Calculated properties

compound, space group, system, measured, theory, remark, result
Ge1 S1, No. 156, -, "Ge1 S1 (orthorhombic, Pnma): hole mobility = 70 cm²/(V s) (300 K), hole mobility = 90 cm²/(V s)", PBEsol on HSE06 bands+SOC, -, "spherically averaged electron mobility μ_n (300 K) 96.26 cm²/(V s); basal-plane electron mobility at 300 K 110.2 cm²/(V s); average electron mobility μ_e parallel to the strain plane at 300 K 110.2 cm²/(V s); one-third of the trace of the hole mobility tensor at 300 K 47.80 cm²/(V s); μ_h,ab (300 K) 21.07 cm²/(V s); c-axis hole mobility at 300 K 101.3 cm²/(V s)"
Bi-I, -, +3% [1-100] uniaxial strain, -, HSE12s, -, wavenumber of the lowest-lying optical phonon at the Brillouin zone centre (negative if imaginary) 80.42 cm^-1
In1 Sc2 Zr1, No. 123, "biaxial ε_∥ = -2%, (001) plane", -, DFT (PBEsol), without LO-TO splitting, highest phonon wavenumber at q = 0 (without LO–TO splitting) 205 cm^-1
CaCdAl8O14, C2, -, -, r2SCAN meta-GGA, -, volume per atom 12.3 Å^3/atom
ordered CoPSe0.25S0.75, No. 146, -, -, optPBE-vdW, -, formation energy per atom -0.56 eV per atom
Zr3Cd, Pm-3m, -, -, SCAN+rVV10, -, volume per atom 21.7 Å^3/atom
O6 Pb2 Sb1 Y1, No. 12, shear strain of +3% between the [001] and [010] directions, -, r2SCAN meta-GGA, -, energy relative to the unstrained structure 2.701 meV/atom; tangential stress 2.020 GPa
Au1 In2, No. 123, at the lattice parameters of PdIn2, -, r2SCAN meta-GGA, -, product of resistivity and electron mean free path along the c direction 18.60 10⁻¹⁶ Ω m²
BaAg2SnS2Se2, C2, -, -, DFT (PBEsol), -, formation energy per atom -0.75 eV per atom
As2 B4 In1 P3, No. 160, -, -, DFT (PBEsol), -, mean density of states in a window of roughly ±0.2 eV centred on E_F 0.182 states/eV per atom
K1 Li1 S1, No. 187, -, -, r2SCAN meta-GGA, doubtful, hole effective mass m_h* harmonically averaged over directions 1.213 m_0
InVO4, F-43m, on the lattice of InTaO4, unstrained InVO4 (Cmcm): highest zone-centre phonon = 918 cm⁻¹ (Raman), SevenNet-0 (machine-learned potential), without LO-TO splitting, highest phonon wavenumber at q = 0 (without LO–TO splitting) 839 cm^-1
ordered InP0.8As0.2, No. 119, -, -, DFT-LDA, -, calculated lowest direct bandgap 0.297 eV
C2 N2 Nb1 Ti3, No. 65, -, -, MACE-MPA-0 (machine-learned potential), without LO-TO splitting, highest phonon wavenumber at q = 0 (without LO–TO splitting) 743 cm^-1
Ag1 F6 Ga1 Sn1, No. 143, -, -, r2SCAN meta-GGA, -, lattice constant a 5.592 angstrom; crystallographic density D_x 5.527 g/cm3; min. Ag–1NN distance 2.507 angstrom; maximum distance from Ag to its first-shell neighbors 2.558 angstrom
Rh3 Si1 Y2, No. 166, -, -, r2SCAN meta-GGA, -, lattice constant a 5.555 angstrom; c-axis length 11.59 angstrom; crystallographic density D_x 8.278 g/cm3; mean nearest-neighbor separation 2.625 angstrom
Al1 B2 Ga1 In1 N5, No. 8, -, -, DD-r²SCANH, -, calculated bandgap energy 3.67 eV
Ge1 Mg2 O4, No. 74, +2% [001] uniaxial strain, unstrained Ge1 Mg2 O4 (Fd-3m): volume = 10.01 Å³/atom (diffraction), PET-OMat-S (machine-learned potential), -, volume per atom 10.7 Å^3/atom
Au1 In1 Ti1, No. 216, -, -, DFT (PBEsol), -, hole effective mass m_h* harmonically averaged over directions 0.964 m_0; polycrystalline shear modulus in the Voigt-Reuss-Hill approximation 46.19 GPa; Young's modulus (Voigt–Reuss–Hill average) 122.7 GPa; single-crystal elastic constant C11 164.3 GPa; single-crystal elastic constant C12 96.41 GPa
SbP3S2Se4, Cm, -, -, rVV10, -, formation energy per atom -0.08 eV per atom
O2 Te1, No. 43, -, "O2 Te1 (P41212): refractive index = 2.35; O2 Te1 (alpha, tetragonal paratellurite, P41212): electronic permittivity = 5.38 (single crystal, along c, 300 K, FT-IR reflectance)", r2SCAN meta-GGA, -, wavenumber of the lowest-lying optical phonon at the Brillouin zone centre (negative if imaginary) 141.5 cm^-1; mean electronic dielectric constant ε_∞ 4.397; long-wavelength refractive index n_∞ averaged over polarisation directions 2.097
Ag1 In1 Sn1, No. 129, -, -, N12, -, mean density of states in a window of roughly ±0.2 eV centred on E_F 0.358 states/eV per atom
In1 Sb1 Se3, No. 36, -1.5% [100] uniaxial strain, -, r²SCAN+D3(BJ), -, "energy relative to the unstrained structure 1.445 meV/atom; σ (uniaxial, tension positive) -1.169 GPa"
As1 Mo3 P2, No. 187, -, -, DFT (PBEsol), -, incompressibility 225 GPa
ordered In0.8Ga0.2P0.2Sb0.8, No. 160, -, -, r2SCAN meta-GGA, -, volume per atom 32.0 Å^3/atom
Mg3 N2, No. 194, "biaxial ε_∥ = -2.25%, (0001) plane", -, HSE06 hybrid DFT, -, volume per atom 12.0 Å^3/atom
C4 Si1 Ta1 Ti2, No. 156, -, -, WC, -, formation energy per atom -0.12 eV per atom
Se6 Sn2 Zr1, No. 148, "biaxial ε_∥ = -1.2%, (0001) plane", -, r²SCAN+D3(BJ), without LO-TO splitting, highest phonon wavenumber at q = 0 (without LO–TO splitting) 257 cm^-1
TiRhPt, P63/mmc, -, -, revTPSS, -, volume per atom 14.5 Å^3/atom
Zn3PI3, Pm, -3.6% uniaxial strain along [100], -, r²SCAN+D4, -, volume per atom 28.8 Å^3/atom
Al1 Ca1 Ge2 In1, No. 156, -, -, DFT (PBEsol), -, formation energy per atom -0.32 eV per atom
Bi2 Ca4 O1, No. 139, -, -, DFT (PBEsol), -, wavenumber of the lowest-lying optical phonon at the Brillouin zone centre (negative if imaginary) 59.63 cm^-1